Formula; Space group; System; Method; Remark; Result; expt.
NaZrPd6; P4/mmm; -; r2SCAN; -; "density 9.81 g/cm³; energy above competing phases 33 meV/atom; cohesive energy 4.40 eV/atom; states at Fermi level 0.73 per eV per atom"; -
CdPd2Te6; R-3; -; r2SCAN+rVV10; -; formation energy -0.29 eV/atom; -
LaSe2; P2_1/c; H in an interstitial position; the study of a defect (r2SCAN, against HSE06's band edges); -; defect's formation energy in mid-gap, under the growth that favours it 1.70 eV; -
BiGaTeO6; P-31c; -; HSE06; -; calculated least direct gap 3.94 eV; BiGaTeO6 (P312): band gap 3.49 eV (298 K, UV-vis diffuse reflectance)
Ni5CuAl2C; P4/mmm; -; a learned potential, on a structure that the potential relaxed and DFT didn't; -; "volume by a learned potential, on a structure that it relaxed and DFT didn't 10.84 Å³ per atom; formation energy by a learned potential, on a structure that it relaxed and DFT didn't -0.305 eV per atom; energy above rivals by a learned potential, on a structure that it relaxed and DFT didn't 64 meV per atom"; -
AlSi12C12NH; P-3m1; -; HSE06; -; calculated band gap 1.23 eV; -
MnAuSe2; P6_3/mmc; -; r2SCAN; -; "density 7.28 g/cm³; energy above competing phases 53 meV/atom; cohesive energy 3.41 eV/atom; states at Fermi level 0.33 per eV per atom"; -
Sr2Ni2GeP; Cmc2_1; -; r2SCAN; -; formation energy -0.77 eV/atom; -
AlGeSbO6; P4_2nm; -; r2SCAN; -; formation energy -2.16 eV/atom; -
Ca7MnTaW7O32; P1; -; r2SCAN+U+rVV10; -; "density 6.40 g/cm³; energy above competing phases 46 meV/atom"; -
Zn5O4F2; Pmn2_1; -; a fit to the RPA's screening (on r2SCAN's bands); -; inverse range of the screening 1.39 Å⁻¹; -
Ba24Zr3RuO31S; P4mm; -; r2SCAN; -; "shear modulus 35 GPa; Young's modulus 91 GPa"; -
RaBaGaTaO6; F-43m; -; r2SCAN; -; bulk modulus 168 GPa; -
ZrTiO4(100) slab; I-4m2; -; r2SCAN+rVV10; -; surface energy 1.05 J/m2; -
Cu3PS4; Pmn2_1; -; DD-r2SCANH with spin-orbit coupling; -; calculated band gap 2.17 eV; -
ThHf2ZrN4(01-15) slab; R-3m; -; r2SCAN; -; surface energy 1.74 J/m2; -
Y3Ni8Ge8; C2/m; -; r2SCAN; -; net magnetic moment 0.00 μB/atom; -
CsHf5Zr4N10; R-3m; -; r2SCAN; -; calculated band gap 0.00 eV; -
Y3Ni13Ru2(311) slab; Cmmm; -; r2SCAN; -; surface energy 2.14 J/m2; -
Ti19Ge2S36; P-3m1; -; r2SCAN; -; formation energy -1.45 eV/atom; -
GaV3O8; Cm; -; r2SCAN+U+rVV10; the magnetic order is undecided; net magnetic moment 0.17 μB/atom; -
MgCuP; F-43m; -; HSE06; -; calculated band gap 1.55 eV; -
cubic Zn3N2; -; -; HSE06; -; "calculated least direct gap 0.88 eV; density 6.44 g/cm³; energy above competing phases 67 meV/atom"; "density 6.22 g/cm³ (cubic, 298 K); Zn3N2 (cubic anti-bixbyite, Ia-3): band gap 1.2 eV (film, optical transmittance and reflectance)"
LiIn2Al2Sb3Te2; I-4m2; -; r2SCAN+rVV10; -; "density 4.81 g/cm³; energy above competing phases 24 meV/atom; cohesive energy 3.21 eV/atom"; -
Ba5As3(0001) slab; P6_3/mcm; -; r2SCAN+rVV10; may be polar; surface energy 0.57 J/m2; -
Ta3NbMn4Co8Sb8; C2; -; r2SCAN; -; formation energy -0.27 eV/atom; -
Ba4SnAs4; P4_2/nmc; -; r2SCAN+rVV10; -; "density 5.10 g/cm³; energy above competing phases 24 meV/atom; cohesive energy 3.92 eV/atom"; -
MnFeSi2Te2; C2/m; -; r2SCAN; -; bulk modulus 83 GPa; -
Ra2Sr2Ta3NbO14; Pmm2; -; HSE06; -; calculated band gap 3.09 eV; -
FeSbO3; P2_1/c; -; r2SCAN+U; -; "shear modulus 30 GPa; Young's modulus 77 GPa"; -
TiMoN2; P63/mmc; -; r2SCAN; -; "shear modulus 139 GPa; Young's modulus 364 GPa"; -
Co3Si; Fm-3m; no spin; r2SCAN; -; volume 10.2 Å³/atom; -